tetragonal GeMgO3 (P4mm), at 1 GPa | r2SCAN | electron effective mass 0.26 m_e
K2HF (P4/mmm), +2% biaxial strain in the (110) plane | WC | hole mass (harmonic mean over directions) 1.220 m_e
orthorhombic Ge2NiTi (Pmn21), -1.5% biaxial strain in the (001) plane | r2SCAN | lattice constant a 3.801 Å | lattice constant b 5.832 Å | lattice constant c 5.212 Å | density 7.238 g/cm³ | mean distance to the nearest neighbour 2.429 Å | shortest distance from Ni to its first shell of neighbours 2.376 Å
rhombohedral MnO3Ti (R3c), -1.5% biaxial strain in the (0001) plane | r2SCAN (remark: doubtful) | hole mass (harmonic mean over directions) 4.421 m_e
hexagonal FeMnO6Y2 (P-6m2), at 8 GPa | r2SCAN (remark: not the ground state) | magnetic moment 0.88 μB/atom
hexagonal C2FeHoIr2 (P-62m) | PBE | formation energy 0.18 eV/atom
MnCr2O4 (Fd-3m) | PBEsol (remark: not the ground state) | density 4.997 g/cm³ | mean distance to the nearest neighbour 1.997 Å | lattice constant a 8.399 Å | mean distance from the Mn site to its 4 nearest neighbours 2.011 Å [measured: density 4.9 g/cm³ (spinel, X-ray density), a = 8.44 Å (spinel)]
tetragonal CaO6SnZr2 (P4/mmm) | LDA | calculated smallest direct gap 2.554 eV
AsBrW, ultrathin sheet, +0.5% biaxial strain in its plane | HSE06@PBE | calculated smallest direct gap 1.455 eV
γ-Br3CsSn | PBEsol | formation energy -1.35 eV/atom
gamma-CuTi, at 16 GPa | PBE | density of states within about 0.2 eV of the Fermi level 0.562 states/eV per atom | mean Fermi velocity 4.033 10⁵ m/s
hexagonal Co2FeMoP2 (P-62m), +2% uniaxial strain along [0001] | SevenNet-0 (machine-learned potential) | volume 11.7 Å³/atom
hexagonal BaPt5 (P6/mmm), +0.75% biaxial strain in the (0001) plane | PBE | density of states within about 0.2 eV of the Fermi level 0.666 states/eV per atom | energy relative to the unstrained cell 1.189 meV/atom | mean in-plane stress, positive in tension 1.441 GPa
tetragonal Co6MnPt (P4/mmm), +1.5% biaxial strain in the (100) plane, other dimensions held | PBE+rVV10L | magnetic moment 1.53 μB/atom
cubic BSc3Sn (Pm-3m) | MACE-MPA-0 (machine-learned potential) | shear modulus (Hill average) 61.45 GPa | Young's modulus (Hill average) 143.1 GPa | elastic constant C11 161.6 GPa | elastic constant C12 25.67 GPa | elastic constant C44 57.45 GPa | Poisson's ratio (Hill average) 0.164
tetragonal Ni2Pt (I4/mmm) | PBEsol | density of states within about 0.2 eV of the Fermi level 1.582 states/eV per atom | mean Fermi velocity 2.852 10⁵ m/s | spin polarisation near the Fermi level -66.15 % | largest spin moment on one atom 0.679 μB | Drude plasma energy (mean over directions) 6.815 eV | Drude plasma energy (in the basal plane) 6.991 eV
rhombohedral AlAsGaSb (R3m), +3% shear strain between [1-100] and [11-20] | PBEsol | energy relative to the unstrained cell 2.765 meV/atom | shear stress 1.150 GPa
tetragonal CaO2Zn (I41/amd) | MACE-MPA-0 (machine-learned potential) | lowest optical phonon at the zone centre (negative if imaginary) -125.7 cm⁻¹
OSn, ultrathin sheet | PBE (remark: doubtful: the differences between the cells may be largely numerical noise or rounding; without LO-TO splitting) | highest zone-center phonon 554 cm-1
fcc Ti | PBE | density 4.595 g/cm³ | mean distance to the nearest neighbour 2.903 Å | lattice constant a 4.105 Å | mean distance from the Ti site to its 12 nearest neighbours 2.903 Å [measured: Ti (P63/mmc): density 4.5 g/cm³ (wire); Ti (fcc, Fm-3m): a = 4.02 Å (film, nanostructure, nanocrystalline, initial growth stage, ion-beam sputtered)]
cubic Al4As3Sb (P-43m), +0.75% biaxial strain in the (001) plane | PET-OMAD-S+D3(BJ) (machine-learned potential) (remark: without LO-TO splitting) | highest zone-center phonon 383 cm-1
antiferrodistortive O3SrTi, -1.2% biaxial strain in the (001) plane | rigid-ion Morse (force field) (remark: doubtful) | energy relative to the unstrained cell 2.886 meV/atom | mean in-plane stress, positive in tension -3.262 GPa
rhombohedral C5GePb6 (R3) | PET-MAD-S 1.6 (machine-learned potential) | shear modulus (Hill average) 40.81 GPa | Young's modulus (Hill average) 102.6 GPa | elastic constant C11 131.9 GPa | elastic constant C12 46.18 GPa | elastic constant C13 32.25 GPa | elastic constant C33 149.3 GPa
NbTaSi2 (Pmm2) | LDA | density of states within about 0.2 eV of the Fermi level 0.390 states/eV per atom | mean Fermi velocity 6.758 10⁵ m/s
zinc blende SZn (F-43m), at 1.5 GPa | GW (G0W0@PBEsol) | calculated band gap 3.17 eV [measured: SZn (zincblende, F-43m) at ambient pressure: band gap 3.68 eV (300 K)]
monoclinic Al2As5Ga2In (Cm), +2% biaxial strain in the (001) plane, other dimensions held | HSE06@PBE | calculated band gap 1.18 eV
rhombohedral MoSTe (R3m), +1% uniaxial strain along [1-100] | rVV10 | energy relative to the unstrained cell 0.938 meV/atom | uniaxial stress, positive in tension 1.359 GPa
tetragonal Ag2PtZn (P4/mmm) | PBEsol (remark: doubtful) | mean Fermi velocity 7.876 10⁵ m/s
CdIn2SiO4 (P-3m1) | r2SCAN+rVV10 | formation energy -1.28 eV/atom
GaSb-I | PET-OMat-S+D3(BJ) (machine-learned potential) | shear modulus (Hill average) 30.41 GPa | Young's modulus (Hill average) 75.56 GPa | elastic constant C11 76.61 GPa | elastic constant C12 35.00 GPa | elastic constant C44 39.22 GPa | Poisson's ratio (Hill average) 0.242 [measured: shear modulus 34 GPa (polycrystal, 298 K), Young's modulus 76 GPa (sphalerite), C11 88.4 GPa (at 298 K, from ultrasonic wave velocities), C12 40.3 GPa (cubic), C44 43.3 GPa (zincblende, single crystal), Poisson's ratio 0.3 (sphalerite)]
Pb3S2Se (P-3m1) | LDA | volume 25.9 Å³/atom
monoclinic AlB2GaN6Sc2 (Cm) | PBE | lattice constant a 10.60 Å | lattice constant b 2.978 Å | lattice constant c 8.114 Å | density 3.846 g/cm³ | mean distance to the nearest neighbour 1.734 Å | β of the conventional cell 99.68 °